First-principles data

[DFT (r2SCAN)] Rb2SeCl4Br2 (I4/mmm): mean electronic relative permittivity = 3.590, long-wavelength refractive index (mean over directions) = 1.895, birefringence (extraordinary less ordinary index) = 0.128
[DFT-PBEsol] Ba4TlIn3Sb4 (Cm) (remark: doubtful): mean electronic relative permittivity = 15.43, long-wavelength refractive index (mean over directions) = 3.928
[DFT-PBEsol] BiBa2SbO6 (C2/m), +2% [100] uniaxial strain: mean electronic relative permittivity = 5.541, long-wavelength refractive index (mean over directions) = 2.354
[r2SCAN+D3(BJ)-ATM] CdFr2Te2 (Ibam): mean electronic relative permittivity = 4.484, long-wavelength refractive index (mean over directions) = 2.118
[DFT (r2SCAN)] Rb3ICl2F6 (C2/m): mean electronic relative permittivity = 2.109, long-wavelength refractive index (mean over directions) = 1.452
[DFT (r2SCAN)] In2GaB2N5 (Cm): mean electronic relative permittivity = 6.478, long-wavelength refractive index (mean over directions) = 2.545
[r2SCAN+D3(BJ)-ATM] Ga2Mg3O6 (R3m): mean electronic relative permittivity = 3.324, long-wavelength refractive index (mean over directions) = 1.823, birefringence (extraordinary less ordinary index) = -0.059
[DFT-PBEsol] BiCaSrSbO6 (R3): mean electronic relative permittivity = 5.074, long-wavelength refractive index (mean over directions) = 2.252, birefringence (extraordinary less ordinary index) = -0.111
[AK13] NaAgTe (F-43m): mean electronic relative permittivity = 5.799, long-wavelength refractive index (mean over directions) = 2.408, birefringence (extraordinary less ordinary index) = 0.000
[DFT-PBEsol] ZrGeO4 (Cmmm): mean electronic relative permittivity = 4.962, long-wavelength refractive index (mean over directions) = 2.228
[DFT-PBEsol] Cd4In6O12Te (I-43m) (remark: doubtful): mean electronic relative permittivity = 5.086, long-wavelength refractive index (mean over directions) = 2.255
[DFT-PBEsol] HfCd2O4 (Cmmm): mean electronic relative permittivity = 5.303, long-wavelength refractive index (mean over directions) = 2.303
[DFT-PBEsol] VCsCl6 (R-3) (remark: doubtful): mean electronic relative permittivity = 5.476, long-wavelength refractive index (mean over directions) = 2.340
[DFT-PBEsol] In3YN4 (P-43m) (remark: doubtful: two programs disagree under PBEsol): mean electronic relative permittivity = 7.926, long-wavelength refractive index (mean over directions) = 2.815
[DFT-PBEsol] Cd4HgS5 (I-4m2) (remark: doubtful): mean electronic relative permittivity = 7.368, long-wavelength refractive index (mean over directions) = 2.714
[DFT-PBEsol] Sr4Br3Cl5 (Pm): mean electronic relative permittivity = 3.000, long-wavelength refractive index (mean over directions) = 1.732
[DFT-PBEsol] MgZnSnO4 (Imma): mean electronic relative permittivity = 4.065, long-wavelength refractive index (mean over directions) = 2.016
[DFT (r2SCAN)] TaSr2NO3 (Cmcm), under biaxial strain of -3.6% in the (010) plane, other dimensions fixed (remark: doubtful): mean electronic relative permittivity = 5.176, long-wavelength refractive index (mean over directions) = 2.275
[DFT (r2SCAN)] LuOF (P21/c): mean electronic relative permittivity = 3.141, long-wavelength refractive index (mean over directions) = 1.772
[DFT (r2SCAN)] Ga2MgSeS2Te (P1): mean electronic relative permittivity = 5.791, long-wavelength refractive index (mean over directions) = 2.406
[EV93] Ta2Ca3O8 (R-3m): mean electronic relative permittivity = 3.464, long-wavelength refractive index (mean over directions) = 1.861, birefringence (extraordinary less ordinary index) = 0.047
[DFT-PBEsol] Al2Cu2SeSTe2 (C2) (remark: doubtful): mean electronic relative permittivity = 9.136, long-wavelength refractive index (mean over directions) = 3.023
[AM05] beryllium telluride (P42/mnm), [110] axis strained by +2%, remaining dimensions unchanged: mean electronic relative permittivity = 6.997, long-wavelength refractive index (mean over directions) = 2.645 [experiment: unstrained BeTe (F-43m): refractive index = 2.65 (at 589 nm); unstrained BeTe (zinc blende, F-43m): electronic permittivity = 7 (298 K, infrared reflection)]
[DFT-PBEsol] BiGaSr2O6 (C2/m), at the lattice parameters of Sr2AuBiO6 (remark: doubtful): mean electronic relative permittivity = 5.182, long-wavelength refractive index (mean over directions) = 2.276
[DFT-PBEsol] tin dioxide (P3221): mean electronic relative permittivity = 3.909, long-wavelength refractive index (mean over directions) = 1.977, birefringence (extraordinary less ordinary index) = 0.051 [experiment: SnO2 (P42/mnm): electronic permittivity = 4.05 (average over crystal directions); SnO2 (cassiterite (rutile), P42/mnm): size of the birefringence = 0.097 (at 589 nm); SnO2 (cassiterite, P42/mnm): refractive index = 1.9968 (at 589 nm)]
[DFT (LDA)] CaAl2B2O7 (R32), at 4 GPa: mean electronic relative permittivity = 2.543, long-wavelength refractive index (mean over directions) = 1.595, birefringence (extraordinary less ordinary index) = -0.077
[SOGGA11] AuBSe2 (I-42d) (remark: doubtful): mean electronic relative permittivity = 12.53, long-wavelength refractive index (mean over directions) = 3.540
[DFT (r2SCAN)] ZnMg4S2Te2Se (Cm): mean electronic relative permittivity = 4.825, long-wavelength refractive index (mean over directions) = 2.197
[DFT (r2SCAN)] IrRbCs2H6 (Fm-3m): mean electronic relative permittivity = 3.369, long-wavelength refractive index (mean over directions) = 1.835, birefringence (extraordinary less ordinary index) = 0.000
[DFT-PBEsol] CaK2IBr3 (Cm): mean electronic relative permittivity = 3.157, long-wavelength refractive index (mean over directions) = 1.777
[N12] CdKCsO2 (C2/m) (remark: doubtful): mean electronic relative permittivity = 3.762, long-wavelength refractive index (mean over directions) = 1.940
[DFT-PBEsol] CdSrO2 (Pnma), at the lattice parameters of SrZnO2 (remark: doubtful): mean electronic relative permittivity = 5.069, long-wavelength refractive index (mean over directions) = 2.252